MgHfRuRh in #216 was studied in BEEF-vdW, where its electronic density of states near the Fermi level (within about 0.2 eV) equals 0.570 states/eV per atom and its Fermi-surface average of v_F equals 5.443 10⁵ m/s. AgCd₂AlTe₄ in #121 (+3% biaxial strain parallel to (001), zero out-of-plane strain) was studied in DFT-PBEsol (remark: without LO-TO splitting), where its highest-frequency Γ mode without LO–TO splitting equals 276 1/cm. Ca2ZnHgAs2 in Cm was studied in DFT (LDA) (remark: doubtful: it includes the strain energy of another functional's geometry), where its energy relative to the composition-weighted average of CaZnAs and CaHgAs in their C2/m forms equals -16.73 meV/atom. TiZrSnC in P63mc was studied in MACE-MPA-0 (machine-learned potential), where its formation energy equals -0.8 eV atom⁻¹. Within PET-OMat-S (machine-learned potential), D03 Fe₃Si (uniaxial strain ∥ [001]: -2.4%, transverse dimensions constant) is found to have a ΔE vs. the undeformed cell of 5.648 meV/atom and a σ (uniaxial, tension positive) of -7.206 GPa. Au2AgZn in R-3m was studied in r2SCAN+D3(BJ), where its volume per atom equals 16 A^3/atom. SnGe₇ in #115 was studied in GFN1-xTB (tight binding), where its calculated VBM–CBM gap equals 0.0 eV. As measured, SnGe7 (alloy, Fd-3m) has a band gap of 0.44 eV (film, 295 K, micro-photoluminescence peak of the direct band-edge emission). Within DFT-PBEsol, NbRu2Al in Fm-3m (+1.5% biaxial strain in the (001) plane) is found to have an electronic density of states near the Fermi level (within about 0.2 eV) of 0.078 states/eV per atom, a ΔE vs. the undeformed cell of 9.214 meV/atom and an average in-plane stress (σ_xx + σ_yy)/2 (tensile > 0) of 6.776 GPa. MoAs in #187 was studied in rMS-RPBEl, where its electronic density of states near the Fermi level (within about 0.2 eV) equals 0.419 states/eV per atom, its Fermi-surface average of v_F equals 5.814 10⁵ m/s, its intraband plasma frequency ω_p (isotropic average) equals 5.065 eV, its ω_p (basal plane) equals 4.803 eV, its ω_p ∥ c equals 5.551 eV and its ρ × λ (directional average) equals 12.58 10⁻¹⁶ Ω m². Zr2NbCo2 in Immm (+3.6% biaxial strain in the (001) plane) was studied in DFT (r2SCAN), where its longest Co–X distance (X = first-shell neighbor) equals 2.611 angstrom and its lattice strain Δd/d_0 of the (001) planes equals -3.223 %. Within DFT (r2SCAN), Pd6CuAu2Zn3 in Cmmm is found to have a bulk modulus of 163 GPa. LuCo₂Ge₂ in #69 was studied in hybrid DFT (HSE06), where its electronic density of states near the Fermi level (within about 0.4 eV) equals 0.254 states/eV per atom and its highest Gamma-point phonon wavenumber of the calculated cell equals 326.4 1/cm. Within MVS, Mg₂SSe in #122 is found to have a calculated VBM–CBM gap of 4.2 eV. Ti₃Ru₂CoAl₃ in #189 was studied in DFT (r2SCAN), where its lowest q = 0 optical phonon frequency ν_opt (minus sign if imaginary) equals 122.4 1/cm. Hf₁₀ZnCd in #139 was studied in DFT (r2SCAN), where its electronic density of states near the Fermi level (within about 0.4 eV) equals 1.019 states/eV per atom, its highest Gamma-point phonon wavenumber of the calculated cell equals 155.9 1/cm and its energy relative to the composition-weighted average of Hf₅Zn and Hf₅Cd in their P4/mmm forms equals 15.60 meV/atom. Within rVV10, ZrHf₂S₃Se₃ in #156 is found to have a lowest q = 0 optical phonon frequency ν_opt (minus sign if imaginary) of 19.29 1/cm. Within PET-MAD-S 1.6 (machine-learned potential), Al3As2Sb in Imm2 (remark: without LO-TO splitting) is found to have a highest-frequency Γ mode without LO–TO splitting of 348 1/cm. Within DFT (r2SCAN), Sn3Zn2SeSTe3 in Cm is found to have a harmonic mean of the directional hole effective masses of 0.392 mₑ. Within PET-OMAD-S (machine-learned potential), Zr₃Mo₃C₄ in #5 is found to have a volume per atom of 13 A^3/atom. Within DFT-PBEsol, Li₃N in #221 (-1% axial strain in the [001] direction) is found to have a ΔE vs. the undeformed cell of 0.531 meV/atom and a σ (uniaxial, tension positive) of -1.173 GPa. Within DFT (r2SCAN), EuY2O4I in P4/mmm (remark: doubtful) is found to have a harmonic mean of the directional hole effective masses of 1.940 mₑ. Within hybrid DFT (HSE06), InCu3O2 in R-3m (at 10 GPa) is found to have a calculated VBM–CBM gap of 0.0 eV. In2BNSb2 in Cm was studied in DFT (r2SCAN), where its volume per atom equals 22 A^3/atom. Within DFT (r2SCAN), TiGe in #194 is found to have a formation energy of -0.6 eV atom⁻¹. Within HSEsol, WAl in #123 is found to have a calculated VBM–CBM gap of 0.0 eV. BeHgMnSe₃ in #44 was studied in hybrid DFT (HSE06) (remark: not the ground state), where its ρ equals 5.834 g/cm3, its average nearest-neighbour interatomic distance equals 2.438 angstrom, its cell parameter a equals 3.984 angstrom, its unit cell dimension b equals 4.012 angstrom, its unit-cell parameter c equals 17.86 angstrom and its mean distance d_avg of the 4 nearest atoms from the Mn site equals 2.546 angstrom. Within PET-OMat-S (machine-learned potential), KLiWO4 in I-4 is found to have a c44 of 14.31 GPa, a Hill-averaged Poisson ratio of 0.223, a longitudinal wave speed c_L in a polycrystal of 3.147 km s⁻¹, an isotropic aggregate V_S of 1.880 km s⁻¹ and a θ_D^el of 234.3 K. Within DFT (r2SCAN), Li₂SnI₄ in #12 (remark: without LO-TO splitting) is found to have a highest-frequency Γ mode without LO–TO splitting of 305 1/cm. CsCu₂BiCl₆ in #148 (-3% axial strain in the [0001] direction) was studied in r2SCAN+D4, where its volume per atom equals 32 A^3/atom. Within r2SCAN+SOC, TiWIrAl₃ in #38 is found to have an electronic density of states near the Fermi level (within about 0.2 eV) of 0.539 states/eV per atom. Y₂In₂AlN₅ in #166 was studied in MACE-MPA-0 (machine-learned potential), where its shear modulus (VRH average) equals 75.87 GPa, its modulus of elasticity (Hill average) equals 197.1 GPa, its c11 equals 272.4 GPa, its c12 equals 133.7 GPa, its c13 equals 80.31 GPa and its c33 equals 339.3 GPa. Within r2SCAN+D3(BJ), Ca₃Sb₂S₄Te₂ in #166 (-1.5% (0001) biaxial strain) is found to have a ΔE vs. the undeformed cell of 3.873 meV/atom and an average in-plane stress (σ_xx + σ_yy)/2 (tensile > 0) of -1.612 GPa.